Li6AsSb in P-6m2, hexagonal was studied in HSE06, where its volume equals 17.7 Å^3/atom.
Within PBEsol, Sn3GeTe4 in P2/c, monoclinic is found to have a volume of 29.5 Å^3/atom.
platinum in R-3m, rhombohedral (biaxial ε_∥ = -2%, (0001) plane) was studied in PBEsol, where its volume equals 14.8 Å^3/atom. In experiments on unstrained Pt (Fm-3m), the volume is 15.08 Å³/atom (diffraction).
K2MgH4 in I4/mmm, tetragonal was studied in LDA, where its volume equals 14.4 Å^3/atom. Measurements on it find a volume of 15.82 Å³/atom (diffraction).
ZrAgIn in P-62m, hexagonal was studied in r²SCAN, where its volume equals 20.4 Å^3/atom.
Within r²SCAN, LiNCO in R3m, rhombohedral is found to have a volume of 10.8 Å^3/atom.
Pb2CdSnTe4 in R3m, rhombohedral (P = 0.5 GPa) was studied in PBEsol, where its volume equals 30.8 Å^3/atom.
Within PBEsol, Ta4AuC2As in P-6m2 (+1.6% biaxial strain in the (0001) plane) is found to have a volume of 14.6 Å^3/atom.